Computed values

Q: What does DFT (PBEsol) give for orthorhombic Cu2GeSe3?
A: The electronic density of states near the Fermi level (within about 0.4 eV) is 0.191 states/eV per atom and the ΔE vs. Cc order is -1.394 meV atom⁻¹.

Task: estimate the DFT (PBE) result for β-Cu2HgI4 (I-42m, tetragonal).
Answer: unit-cell edge length a 6.156 Å, lattice constant c 12.91 Å, crystallographic density Dx 5.670 g/cm3, mean distance to the closest neighbouring atom 2.672 Å, shortest Cu–neighbor distance in the first coordination shell 2.635 Å and distance from Cu to its farthest first-shell neighbor 2.635 Å
Experiment gives it a = 6.092, c = 12.243 Å (diffraction) and a density of 6.009 g/cm³.

Task: estimate the PET-OMat-S (machine-learned potential) result for NiAu2InSn (P3m1, trigonal).
Answer: mean atomic volume 20.5 Å3/atom

Task: estimate the DFT (LDA) result for CoCuAl (F-43m, cubic) (remark: doubtful: it includes the strain energy of another functional's geometry).
Answer: formation energy from the elements 0.25 eV/atom

Q: What does PET-OMat-S (machine-learned potential) give for Mo2IrCo (P3m1, trigonal) (ε_biax = -0.5% in the (0001) plane)?
A: The mean atomic volume is 14.2 Å3/atom.

Task: estimate the DFT (PBEsol) result for RuMoN2 (R-3m) (at 8 GPa).
Answer: electronic density of states near the Fermi level (within about 0.2 eV) 0.652 states/eV per atom and average Fermi velocity 4.878 10⁵ m/s

Task: estimate the DFT (PBEsol) result for NiCu7 (C2/m) (-1.2% biaxial strain in the (001) plane).
Answer: distance from Cu to its farthest first-shell neighbor 2.537 Å and (001) out-of-plane strain 0.854 %

Q: What does AM05+U give for Cd5Se2Te3 (I-4m2)?
A: The hole conductivity effective mass (directional harmonic mean) is 0.135 mₑ.

Q: What does PBEsol0 give for α-HgI2 (P42/nmc) (+2.4% biaxial strain in the (001) plane)?
A: The calculated Eg is 2.46 eV.
As measured, unstrained HgI2 (tetragonal, P42/nmc) has a band gap of 2.13 eV (298 K).

Task: estimate the PET-MAD-S 1.6 (machine-learned potential) result for delta-TiH2 (-2.4% strain applied along the [111] axis).
Answer: lowest zone-center optical phonon frequency (negative if imaginary) 1132 cm⁻¹

Q: What does DFT (r2SCAN) give for TaMo (R-3m)?
A: The electronic density of states near the Fermi level (within about 0.4 eV) is 0.776 states/eV per atom and the ΔE vs. Cmmm order is -17.14 meV atom⁻¹.

Task: estimate the SCAN result for Mo2N (R-3m, rhombohedral).
Answer: electronic density of states near the Fermi level (within about 0.2 eV) 0.530 states/eV per atom and average Fermi velocity 4.190 10⁵ m/s